First-principles data

monoclinic Sr₂Ca₂Mg₂SbAsP₂ (Cm) / SOGGA / computed bandgap energy: 0.66 eV
RbLi2InBr5Cl (P1) / HSE06 / computed bandgap energy: 4.20 eV
orthorhombic W₂Nb (Cmcm), -2.4% biaxial strain in the (100) plane / HSE06 / computed bandgap energy: 0.00 eV
hexagonal FrLuTe₂ (P6₃/mmc) / TASK / computed bandgap energy: 2.63 eV
orthorhombic HgCd₃S₂Se₂ (Pmm2) / PBE0 / computed bandgap energy: 1.81 eV
rhombohedral HfS₂ (R3̄m), at 1.5 GPa / GW (G₀W₀@r2SCAN) / computed bandgap energy: 1.89 eV [experimental value: HfS2 (1T, CdI2-type, P-3m1) at ambient pressure: band gap 1.99 eV (300 K, optical absorption)]
ZnIn2GeN4 (I-42m) / rSCAN / computed bandgap energy: 0.82 eV
orthorhombic CsHO (Cmc2₁) / HSE06 / computed bandgap energy: 5.43 eV
rhombohedral GeSe (R3̄m) / mBEEF / computed bandgap energy: 0.24 eV [experimental value: GeSe (Pnma): band gap 1.08 eV (indirect)]
trigonal NaInTe₂ (P3̄m1) / HSE06 / computed bandgap energy: 1.00 eV
tetragonal La₃FeGe (P4mm), on the lattice of La3FeSn / HSE06 / computed bandgap energy: 0.00 eV
tetragonal ZrSiO₄ (I4₁/amd), +2% biaxial strain in the (110) plane, other dimensions held / r2SCAN / computed bandgap energy: 4.98 eV [experimental value: unstrained ZrSiO4 (I41/amd): band gap 7.1 eV (estimate from synchrotron-excited luminescence spectra)]
rhombohedral BeCd₂Zn₂Te₅ (R3m) / HISS / computed bandgap energy: 2.23 eV
tetragonal CoAl₃ (P4/mmm), on the lattice of TiAl3 / HISS / computed bandgap energy: 0.00 eV
CaAg2Se2 (P-3m1), on the lattice of CaAg2Te2 / WC / computed bandgap energy: 0.23 eV
trigonal AgAlSe₂ (P3m1), +1.5% uniaxial strain along [1-100], other dimensions held / PBEsol / computed bandgap energy: 0.85 eV [experimental value: unstrained AgAlSe2 (I-42d): band gap 2.7 eV (powder, diffuse reflectance)]
hexagonal CsLuO₂ (P6₃/mmc) / LDA / computed bandgap energy: 2.42 eV
orthorhombic Ta₂Mo (Fmmm) / PBEsol+DMFT / computed bandgap energy: 0.00 eV
sinoite (Si₂N₂O), +4.5% biaxial strain in the (001) plane / HSE06 / computed bandgap energy: 5.91 eV
Mg5SSe4 (I4/mmm), -0.75% biaxial strain in the (001) plane / LDA (VWN) / computed bandgap energy: 1.78 eV
monoclinic MgP₄ (P2₁/c), at 10 GPa / M06-HF / computed bandgap energy: 4.78 eV
Ti6In2N (P-3m1), on the lattice of Ti6Al2N / WC / computed bandgap energy: 0.00 eV
trigonal RbCdInF₆ (P312) / HSE06 / computed bandgap energy: 6.48 eV
LuSc2Sn3O6 (C2/m) / HSE06 / computed bandgap energy: 0.00 eV
hexagonal AuCu₆Ge (P6̄m2) / r2SCAN+rVV10 / computed bandgap energy: 0.00 eV
wolframite-type MgMoO₄ / HSE06 / computed bandgap energy: 3.95 eV [experimental value: MgMoO4 (C2/m): optical gap 4.97 eV (the energy at which the edge's Urbach tails converge, from 100 to 500 K, by optical absorption, on a single crystal)]
monoclinic Ag₂Al₅ (C2/m), on the lattice of Co2Al5 / HISS / computed bandgap energy: 0.00 eV
orthorhombic TaPt₂ (Cmcm), +1.5% uniaxial strain along [100], other dimensions held / OFR2 / computed bandgap energy: 0.00 eV
trigonal La₆Cu₂SiGeSe₁₄ (P3) / r2SCAN / computed bandgap energy: 1.77 eV
rhombohedral Cr₃N₂ (R3̄m) / rVV10 / computed bandgap energy: 0.00 eV
L12 Ni₃Sn (Pm3̄m), +1.6% uniaxial strain along [001], other dimensions held / PBEsol / computed bandgap energy: 0.00 eV [experimental value: unstrained Ni3Sn (P63/mmc): band gap 0 eV (metallic, no gap)]
Ba2AgAuSb2 (Pc), +1% uniaxial strain along [100] / optPBE-vdW / computed bandgap energy: 0.00 eV